Simulation summary

| Compound | Space group | Case | Functional | Remark | Result | expt. |
|---|---|---|---|---|---|---|
| Y4Hf3ZrBi4 | C2/m | - | PET-OMat-S (machine-learned potential) | - | bulk modulus K 76 GPa | - |
| PbO | Imm2 | - | B1WC | - | calculated direct band gap 2.478 eV | PbO (P4/nmm): smallest direct gap 2.84 eV (300 K, optical absorption) |
| wurtzite CdSe | P63mc | -1% biaxial strain in the (10-10) plane | hybrid DFT (HSE06) | - | calculated band gap 1.58 eV | unstrained CdSe (hexagonal, P63mc): band gap 1.7 eV |
| Ag2CdGeSeSTe2 | Cm | - | DFT (r2SCAN) | - | ⟨dNN⟩ (Ag site, 4-fold coordination) 2.685 angstrom | - |
| Sn7Se2Te5 | C2/m | - | DFT (PBEsol) | without LO-TO splitting | maximum zone-center phonon frequency (no LO-TO splitting) 131 cm⁻¹ | - |
| HfPdAgIn | F-43m | - | sX-LDA | - | average DOS within approximately ±0.2 eV of the Fermi level 0.303 states/eV per atom; mean carrier speed at the Fermi energy 6.689 10⁵ m/s | - |
| TaWInC | P-6m2 | - | DFT (r2SCAN) | - | volume per atom 15.1 Å³/atom | - |
| YScIn2N4 | C2/m | biaxially strained by +2.4% in the (001) plane | DFT (r2SCAN) | - | E_strained − E_unstrained 13.33 meV per atom; mean in-plane stress σ∥ (positive = tensile) 6.438 GPa | - |
| MgAg2SiS4 | I-4 | - | r²SCAN+rVV10 | - | heat of formation -0.82 eV per atom | - |
| Ge5SSe3Te | R3m | external pressure of 6 GPa | AM05 | - | calculated direct band gap 0.272 eV | - |
| Te2Se | P6_3mc | external pressure of 6 GPa | HSE06+D3(BJ) | doubtful: the gap is so narrow that the bands may be crossed or inverted | calculated band gap 0.10 eV | - |
| WIn2SbO8 | Cmmm | - | hybrid DFT (HSE06) | - | heat of formation -1.66 eV per atom | - |
| KLa2RuO6 | C2/m | - | DFT (PBEsol) | not the ground state | volume per atom 14.8 Å³/atom | - |
| LiLu2RuO6 | P21/c | - | hybrid DFT (HSE06) | - | a 5.195 angstrom; b 5.571 angstrom; lattice parameter c 9.073 angstrom; volumetric mass density 8.402 g cm⁻³; mean nearest-neighbour (NN) spacing 1.999 angstrom; β (conventional cell) 123.5 degrees | - |
| LiTl4F5 | I4/m | - | r²SCAN+rVV10 | - | calculated band gap 2.57 eV | - |
| In5PAsSb3 | Imm2 | - | PET-OMAD-S (machine-learned potential) | - | heat of formation -0.10 eV per atom | - |
| Ga5N2P2As | R3m | - | HSEsol | - | calculated band gap 0.00 eV | - |
| Hf4Nb4AlIn | Cmmm | - | PET-OMat-S (machine-learned potential) | - | bulk modulus K 121 GPa | - |
| rocksaline MgMoN2 | - | - | rev-vdW-DF2 | - | volume per atom 9.7 Å³/atom | volume 9.68 Å³/atom (298 K, diffraction) |
| RuGa2 | Fddd | external pressure of 3 GPa | AM05 | doubtful: the gap is so narrow that the bands may be crossed or inverted | calculated direct band gap 0.979 eV | - |
| TiF2 | R3m | - | rVV10 | without LO-TO splitting | maximum zone-center phonon frequency (no LO-TO splitting) 548 cm⁻¹ | - |
| MgTlF3 fluoroperovskite | - | external pressure of 4 GPa | hybrid DFT (HSE06) | - | calculated band gap 5.17 eV | - |
| NbNiCu2 | P4mm | with the lattice vectors of MoNiCu2 | DFT (r2SCAN) | without LO-TO splitting | maximum zone-center phonon frequency (no LO-TO splitting) 284 cm⁻¹ | - |
| Sr2AlVO6 | Fm-3m | - | PET-MAD-S 1.6 (machine-learned potential) | - | bulk modulus K 184 GPa | - |